Within DFT-PBE, a free-standing 2D crystal of FeCrO4 (-1.5% uniaxial strain in its plane, at right angles to a shortest lattice vector) is found to have a calculated band gap of 0.00 eV. Within DFT-PBEsol, Mg3ZnS4 in C2/m (+2.4% biaxial strain in the (010) plane) is found to have a calculated band gap of 1.42 eV. chalcopyrite AgInTe2 was studied in DFT-r2SCAN (remark: without LO-TO splitting), where its highest zone-center phonon equals 164 cm⁻¹. Experimentally, it has a highest zone-centre phonon of 168 cm⁻¹ (far-infrared reflectivity). laffittite (AgHgAsS3) (-1.5% biaxial strain in the (001) plane) was studied in HSE06@PBE, where its calculated band gap equals 2.08 eV. In experiments on unstrained AgHgAsS3 (Cc), the optical gap is 1.9 eV (at an unstated temperature). A free-standing 2D crystal of CaI2 was studied in DFT-PBEsol, where its ionization energy equals 6.67 eV. Within DFT-PBEsol, KNaMgF4 in I4mm (-3.6% biaxial strain in the (001) plane) is found to have a volume of 13.1 Å³ per atom. Within DFT-PBEsol, KLaRuO4 in I4mm (+3% biaxial strain in the (001) plane) is found to have a lattice constant a of 3.970 Å, a lattice constant c of 12.28 Å, a density of 5.888 g/cm³, a mean distance to the nearest neighbour of 2.098 Å, a shortest distance from K to its first shell of neighbours of 2.435 Å and a longest distance from K to its first shell of neighbours of 2.826 Å. ordered Zn0.5Hg0.5S0.5Se0.5 in R3m was studied in Stillinger-Weber (force field), where its bulk modulus equals 71 GPa. Within SevenNet-0+D3(BJ) (machine-learned potential), In2Sb2SeTe5 in R3m is found to have an elastic constant C44 of 6.52 GPa, a Poisson's ratio (Hill average) of 0.416, a longitudinal speed of sound in a polycrystal of 2.746 km/s, a transverse speed of sound in a polycrystal of 1.041 km/s and an elastic Debye temperature of 113.4 K. Within optB88-vdW, WS3 in P6/mmm (remark: doubtful) is found to have an energy relative to the P4/nmm structure of 31.58 meV/atom. Within PET-MAD-S 1.6+D3(BJ) (machine-learned potential), ordered ZrBr1.5Cl2.5 in P1 (-1% biaxial strain in the (001) plane) is found to have a volume of 29.0 Å³ per atom. Within PET-OMAD-S (machine-learned potential), Ti2WN3 in I4/mmm is found to have a shear modulus (Hill average) of 124.5 GPa, a Young's modulus (Hill average) of 328.4 GPa, an elastic constant C11 of 473.4 GPa, an elastic constant C12 of 299.8 GPa, an elastic constant C13 of 136.0 GPa and an elastic constant C33 of 625.4 GPa. Within PET-MAD-S 1.6 (machine-learned potential), Hf2ZrCN2 in Pm is found to have a volume of 12.1 Å³ per atom. SnSi2C3 in P3m1 was studied in r2SCAN+D3(BJ), where its electron effective mass equals 0.31 electron masses. ordered AlP0.25As0.75 in Amm2 (-2.4% biaxial strain in the (001) plane, other dimensions held) was studied in DFT-r2SCAN, where its calculated band gap equals 1.46 eV. Within revPBE, wurtzite InP in P6_3mc (+4.5% uniaxial strain along [0001]) is found to have a volume of 28.2 Å³ per atom. Measurements on unstrained InP (F-43m) find a volume of 25.41 Å³/atom (diffraction). Within LAK, ordered PdSe0.5Te0.5 in P-6m2 (+2% biaxial strain in the (11-20) plane) is found to have a density of states within about 0.2 eV of the Fermi level of 0.499 states/eV per atom. Within PET-OMat-S (machine-learned potential), ordered Si0.375Ge0.625 in Pmm2 (-1.5% biaxial strain in the (100) plane) is found to have a lowest optical phonon at the zone centre (negative if imaginary) of 80.87 cm⁻¹. Within DFT-PBE, TiWO5 in Amm2 (+4.5% uniaxial strain along [001], other dimensions held) is found to have an energy relative to the unstrained cell of 18.76 meV/atom and a uniaxial stress, positive in tension of 9.105 GPa. K2LiSb in Cmcm was studied in DFT-HSE06, where its calculated band gap equals 1.36 eV. Within PW91, KLaTi2O6 in Amm2 (-0.5% biaxial strain in the (001) plane) is found to have an energy relative to the unstrained cell of 0.753 meV/atom and a mean in-plane stress, positive in tension of -1.909 GPa. eta-Cu2In in P6_3/mmc was studied in MACE-MPA-0 (machine-learned potential), where its volume equals 15.5 Å³ per atom. Within DFT (LDA), a sheet of BiSbSe3 (+1% biaxial strain in its plane) is found to have a lowest optical phonon at the zone centre (negative if imaginary) of 48.89 cm⁻¹. Within HSE06@PBE, Sr3W2O9 in R-3c is found to have a calculated band gap of 5.08 eV. ordered AlP0.5As0.5 in R3m (-0.5% biaxial strain in the (0001) plane) was studied in HSE06@PBE, where its calculated smallest direct gap equals 2.982 eV. RuBC in P-6m2 (on the lattice of CoBC) was studied in DFT-PBE, where its mean distance to the nearest neighbour equals 1.850 Å and its mean distance from the Ru site to its 12 nearest neighbours equals 2.390 Å. Within PBE0@PBE, HfZr3O8 in P-4m2 is found to have a calculated band gap of 6.89 eV. Within DFT (LDA), cubic NaTaO3 in Pm-3m (at 8 GPa) (remark: doubtful) is found to have an electron effective mass of 0.37 electron masses. Within DFT-PBEsol, In3GaO6 in R3 (+0.75% biaxial strain in the (0001) plane) (remark: doubtful) is found to have a hole mass (harmonic mean over directions) of 3.046 m_e. Within PET-MAD-S 1.6 (machine-learned potential), MoSiC2 in P3m1 is found to have an elastic constant C44 of 63.45 GPa, a Poisson's ratio (Hill average) of 0.313, a longitudinal speed of sound in a polycrystal of 7.938 km/s, a transverse speed of sound in a polycrystal of 4.142 km/s and an elastic Debye temperature of 609.8 K. ordered TiSi0.5Ge0.5 in Pmmm was studied in PET-MAD-S 1.6 (machine-learned potential), where its lowest optical phonon at the zone centre (negative if imaginary) equals 98.53 cm⁻¹. Within r2SCAN+rVV10, Sr2BiNbO6 in Pmm2 is found to have a volume of 16.5 Å³ per atom.